First-principles data

| Crystal | Symmetry | System | Theory | Remark | Calculated bandgap energy [eV] | lab value |
|---|---|---|---|---|---|---|
| IrNiY2 | No. 11 | - | HISS+SOC | - | 0.00 | - |
| CuGdO2 | No. 166 | - | HISS | - | 4.30 | - |
| MoNb2Ti | No. 225 | (110) facet, slab thickness = 4.5 Å | HSE | - | 0.00 | - |
| Co3Si3Ge | Cm | - | HSE | - | 0.00 | - |
| AgBr4H2Rb | No. 23 | (010) facet, slab thickness = 8.1 Å | DFT-LDA | - | 3.43 | - |
| chalcopyrite-type P2SiZn | - | - | HSE12s | - | 1.99 | band gap 2.1 eV (chalcopyrite, earlier experiments on single crystals) |
| Au2MgY | No. 123 | (110) facet, slab thickness = 9.6 Å | HSE | - | 0.00 | - |
| Ca6OSn2 | No. 225 | - | HSE | - | 0.66 | - |
| Ge2Ru2Zr | No. 139 | - | HSE | - | 0.00 | - |
| HgIr2Mo | No. 123 | - | HSE | - | 0.00 | - |
| LaIrGe2 | Cmcm | (001) surface, 8.7 Å film | HSE | - | 0.00 | - |
| BiOSc2 | No. 129 | (001) facet, slab thickness = 8.3 Å | r²SCAN | - | 0.00 | - |
| PtRh3 | No. 139 | (100) facet, slab thickness = 7.6 Å | HSE | - | 0.00 | - |
| CsO2Tl | No. 12 | - | DD-PBE0 | - | 2.34 | - |
| BaHfS4Sr | No. 107 | - | HSE | - | 1.50 | - |
| CuIr2Zn | No. 99 | - | BEEF-vdW | - | 0.00 | - |
| H6K3Sc | No. 12 | - | HSE | - | 4.24 | - |
| beta-NOTa | - | (110) facet, slab thickness = 10.5 Å | HSE12 | - | 3.26 | bulk NOTa (P21/c): band gap 2.29 eV |
| BaP2Zr | No. 12 | - | rev-vdW-DF2 | - | 0.00 | - |
| CoFeMn2 | - | (11-20)-oriented slab, ca. 7 Å thick, outermost manganese exchanged for chromium | DFT-LDA | doubtful | 0.00 | - |
| HfMgN2 | No. 166 | (10-10) facet, slab thickness = 5.5 Å | GGA-PBEsol | - | 0.00 | - |
| SrCdH4F8 | F222 | - | HSE | - | 7.94 | - |
| KBr2 | C2/m | (010) surface, 9.8 Å film | HSEsol | - | 3.29 | - |
| BaCu4P2 | No. 10 | - | GGA-PBEsol | - | 0.00 | - |
| As2Ca | No. 62 | (010) facet, slab thickness = 5.7 Å | HSE | - | 0.00 | - |
| Pd3Ta | No. 59 | (001) facet, slab thickness = 4.8 Å | HSE | - | 0.00 | - |
| C2Eu | No. 139 | (100) facet, slab thickness = 5.7 Å | HISS | - | 0.00 | - |
| Ag2BiIn4SbTe4 | No. 21 | - | r2SCAN+SOC | - | 0.00 | - |
| Pb2SnS3 | Pmmn | - | DFT-LDA | - | 0.00 | - |
| CGe4Si2Sn3 | No. 5 | - | GGA-PBEsol | doubtful: the gap is so narrow that the bands may be crossed or inverted | 0.03 | - |
| Ga3NiRh2 | No. 123 | - | HSE | - | 0.00 | - |
| chalcopyrite ZnSiAs2 | I-42d | - | HSE | - | 1.82 | band gap 1.74 eV (experimental pseudodirect gap quoted from Landolt-Börnstein) |